Formula, Space group, Case, experiment, Functional, Result
In2 Y3 Zn1, P4/mmm, -, -, DFT (r2SCAN), elastic shear modulus 36 GPa; Young's modulus of elasticity 92 GPa
perovskite RbCaH₃, -, -, -, hybrid DFT (HSE06), theoretical bandgap 4.5 eV
Pt1 Ru1 V2, Cmmm, -, -, DFT (r2SCAN), K0 244 GPa
AlTi2O5, Cmcm, -, -, r²SCAN+U, K0 201 GPa
calcio-olivine (Ca₂SiO₄), -, -, volume = 13.72 Å³/atom (diffraction), the RPA on the volume (on r²SCAN's orbitals), equilibrium volume V0 within the random phase approximation (RPA) 13.76 Å3/atom
Ag1 Ca1 F5 (-113), P-1, -, -, DFT (r2SCAN), E_surf 0.4 J m-2
Ti4TaRe, C2/m, -, -, DFT (r2SCAN), elastic shear modulus 68 GPa; Young's modulus of elasticity 178 GPa
Ba3Bi2O8, R-3m, -, -, AFQMC on cohesion (against r²SCAN), auxiliary-field quantum Monte Carlo correction to the cohesive energy -0.04 eV atom⁻¹
ordered CdTe₀.₂₅Se₀.₇₅, Pmm2, -, -, r²SCAN+rVV10, average volume per atom 30 Å3/atom
BaPt2As2, P4/nmm, (111) surface, -, DFT (r2SCAN), E_surf 0.6 J m-2
Rb2Mn(HPO4)(H2PO4)F2, P21, -, -, r²SCAN+U, ρ_calc 3.34 g/cm³; E_hull (compound itself excluded from the hull) -9 meV atom⁻¹
NiH₆C₄O₆, P2₁/c, -, -, the RPA on the spins' coupling (on r²SCAN+U's orbitals), E_AFM − EFM (RPA) -8 meV per magnetic atom